Simulation summary

full-Heusler Fe2MnSi, (100) slab by r²SCAN => specific surface energy 2.23 J/m^2
LiPrMo2O8 [P2/c] by r2SCANh => E_form -2.54 eV/atom
NaGaO2 [Pna21] by r²SCAN => average volume per atom 13.1 Å^3/atom [experimental value: volume = 13.12 Å³/atom (diffraction)]
Pt7Ge [Fm-3m] by r2SCAN, harmonic => lowest Γ-point optical phonon frequency (r2SCAN, negative if imaginary) -26 cm^-1, largest vibrational wavenumber at the Brillouin-zone centre (r2SCAN, LO shift omitted) 199 cm^-1, lowest phonon frequency at cell-doubling wave vectors from r2SCAN (negative values denote imaginary modes) 11 cm^-1, largest imaginary phonon frequency (r2SCAN, given as negative, 0 if none) -26 cm^-1, max. phonon freq. (r2SCAN) 199 cm^-1
Rb2V3O8 [P4bm], ion: Cu, by: interstitial, directions: 1 by a search for hops corrected in HSE06 (with a learned potential, which alone relaxed some or all structures) => E_m (Cu_i, lowest-barrier path, HSE06) 1.21 eV
K8Hg3CdTe4 [Pm-3m] by r2SCAN+rVV10 => bulk elastic modulus 19 GPa
Pa2CuAu3 [Fmmm] by r²SCAN => E_form -0.46 eV/atom
PrCo2Ge2 [I4/mmm], (001) slab by PET-MAD, on structures that it relaxed and DFT didn't (remark: on the Pr side of (001), next to Pr) => H2 dissociation final-state energy E_FS (adjacent fragments, ML potential energies and geometries) -0.69 eV
CaBiO(CO3)F [C2/m] by r²SCAN => E_form -2.25 eV/atom
Zn3MoO6 [P-421m], (001) slab by r2SCAN+rVV10 => ionization energy (IE) calculated with a semilocal XC functional 9.32 eV, electron affinity (semilocal DFT) 7.26 eV
ZnO2 [Pnnm], (010) surface by r²SCAN => specific surface energy 0.85 J/m^2
Mg2Al2O5 [C2/m] by HSE06 => computed energy gap 6.04 eV
CaY4GaS4 [I4/m] by r²SCAN => density ρ 4.36 g/cc, E_hull (compound itself excluded from the hull) 84 meV per atom, atomisation energy per atom 5.27 eV/atom, D(E_F) 0.21 per eV per atom
TiTa3Hg [P4/nmm] by r²SCAN => E_form -0.03 eV/atom
In2Ti2Mo2N3 [R-3m] by r²SCAN => average volume per atom 13.3 Å^3/atom
Hf2PdPtAlSb [R3m] by r²SCAN => average volume per atom 20.3 Å^3/atom
Zn2Ti3O8 [P1] by HSE06 => average volume per atom 11.4 Å^3/atom
Cs7SiAs7SeS14 [P1] by r2SCAN+rVV10 => shear modulus of elasticity 6 GPa, Young's modulus 16 GPa
ZrNiSn [P-62m] by r²SCAN => lowest E_f (antisite pair) 1.51 eV
Ba2Nb5HO9 [P4/mmm] by r²SCAN => magnetic moment 0.00 μ_B/atom
Mo8Si15Sb [P4mm] by r²SCAN => computed energy gap 0.00 eV
Al4Sb2Te2Se [Cmc21], magnesium-on-aluminum substitution (MgAl) by r2SCAN+rVV10, against HSE06's band edges => donor energy level below the bottom of the conduction band 1.99 eV, E_A − E_V for Mg 0.41 eV, distance of the deepest charge transition level from the closer band edge 0.41 eV
Pb7HgAl16Se16S16 [P2] by HSEsol => density ρ 4.75 g/cc
B37N35 [Cm] by r²SCAN => E_form -1.28 eV/atom